Computed values

With HSE06, we obtain for Zn4PbSeTe4 (#160) (with the lattice vectors of CdZn4SeTe4) (remark: without LO-TO splitting) a highest zone-center phonon of 228 cm-1.

With rVV10, we obtain for the hafnium tin telluride HfSnTe4 (#12) (remark: without LO-TO splitting) a highest zone-center phonon of 156 cm-1.

Calculations on ZnSc2GeN4 (Pm) with r2SCAN (remark: without LO-TO splitting) yield a highest zone-center phonon of 720 cm-1.

As measured, HgS (P3221) has a highest zone-centre phonon of 342 cm⁻¹ (Raman and infrared spectroscopy). Calculations on cinnabar (mercury sulfide) (#154) with PBEsol (remark: without LO-TO splitting) yield a highest zone-center phonon of 330 cm-1.

With rev-vdW-DF2, we obtain for InAl3AsBi3 (#38) (with the lattice vectors of InAl3AsSb3) (remark: without LO-TO splitting) a highest zone-center phonon of 336 cm-1.

Calculations on monoclinic NiP2 (C2/c) (+3% biaxial strain in the (010) plane) with PET-OMat-S (machine-learned potential) (remark: without LO-TO splitting) yield a highest zone-center phonon of 431 cm-1.

With r2SCAN, we obtain for the sodium lithium oxide NaLi2O9 (#44) (remark: without LO-TO splitting) a highest zone-center phonon of 1103 cm-1.

Calculations on the hafnium tin telluride HfSn2Te6 (#164) with rev-vdW-DF2 (remark: without LO-TO splitting) yield a highest zone-center phonon of 172 cm-1.

Calculations on Al2In6P5As3 (#8) with PBEsol (remark: without LO-TO splitting) yield a highest zone-center phonon of 402 cm-1.

With LDA, we obtain for SiGe7 (#115) (-2% uniaxial deformation along [110]) (remark: without LO-TO splitting) a highest zone-center phonon of 393 cm-1.

With EAM (force field), we obtain for MoSi2-type AlAu2 (+1.6% axial strain along [110] at fixed cross-section) (remark: without LO-TO splitting) a highest zone-center phonon of 221 cm-1.

With HSE06, we obtain for the lanthanum scandium sulfide LaScS2 (#166) (with the lattice vectors of LaYS2) (remark: without LO-TO splitting) a highest zone-center phonon of 252 cm-1.

With PBEsol, we obtain for BAl6P6As (#160) (remark: without LO-TO splitting) a highest zone-center phonon of 704 cm-1.

With HSE06, we obtain for VNi5 (F-43m) (on the lattice of ZrNi5) (remark: without LO-TO splitting) a highest zone-center phonon of 378 cm-1.

Calculations on intermetallic NiCu8 (#139) with r2SCAN (remark: without LO-TO splitting) yield a highest zone-center phonon of 238 cm-1.

Calculations on Ga2In3P4As (#44) (-1.5% biaxial strain in (001), no Poisson relaxation) with SevenNet-0 (machine-learned potential) (remark: without LO-TO splitting) yield a highest zone-center phonon of 335 cm-1.

With HSE06, we obtain for the rubidium scandium oxide RbScO2 (#194) (+2% axial strain along [1-100] at fixed cross-section) (remark: without LO-TO splitting) a highest zone-center phonon of 599 cm-1.

Calculations on intermetallic Hf2RuAu (#225) with SevenNet-l3i5 (machine-learned potential) (remark: without LO-TO splitting) yield a highest zone-center phonon of 105 cm-1.

With HSE06, we obtain for chalcopyrite CuGaTe2 (I-42d) (+1.5% uniaxial strain along [001], other dimensions held) (remark: without LO-TO splitting) a highest zone-center phonon of 205 cm-1.

Calculations on aluminum niobate (#30) with revPBE0 (remark: without LO-TO splitting) yield a highest zone-center phonon of 891 cm-1.

With HSE06, we obtain for Zr5Zn (P4/mmm) (remark: without LO-TO splitting) a highest zone-center phonon of 188 cm-1.

With r2SCAN, we obtain for ZnCd4SeTe4 (#119) (remark: without LO-TO splitting) a highest zone-center phonon of 182 cm-1.

With r2SCAN, we obtain for the cesium rubidium magnesium phosphide CsRbMg2P2 (#99) (remark: without LO-TO splitting) a highest zone-center phonon of 339 cm-1.

Calculations on intermetallic Cu7Sn (#225) with MACE-MPA-0 (machine-learned potential) (remark: without LO-TO splitting) yield a highest zone-center phonon of 245 cm-1.

With r2SCAN, we obtain for intermetallic AuGa (#194) (remark: without LO-TO splitting) a highest zone-center phonon of 156 cm-1.

Calculations on Pd4Ni (I4/mmm) (+2% uniaxial strain along [110], other dimensions held) with MEAM (force field) (remark: without LO-TO splitting) yield a highest zone-center phonon of 216 cm-1.

Calculations on the lead tin telluride Pb5SnTe6 (#12) ((100)-plane biaxial strain: +1.5%) with GFN1-xTB (tight binding) (remark: without LO-TO splitting) yield a highest zone-center phonon of 169 cm-1.

Calculations on rocksalt titanium carbide (#225) (+2% axial strain along [111] at fixed cross-section) with HISS (remark: without LO-TO splitting) yield a highest zone-center phonon of 515 cm-1.

With PET-OMAD-S (machine-learned potential), we obtain for SnPb4STe4 (#166) (+2% biaxial strain in (10-10), no Poisson relaxation) (remark: without LO-TO splitting) a highest zone-center phonon of 176 cm-1.

Calculations on intermetallic MgScCu2Ga2 (#164) with PET-OMAD-S (machine-learned potential) (remark: without LO-TO splitting) yield a highest zone-center phonon of 295 cm-1.

Calculations on cubic dititanium carbide with PBEsol (remark: without LO-TO splitting) yield a highest zone-center phonon of 724 cm-1.

With SevenNet-0 (machine-learned potential), we obtain for NbPdGe (P63/mmc) (remark: without LO-TO splitting) a highest zone-center phonon of 200 cm-1.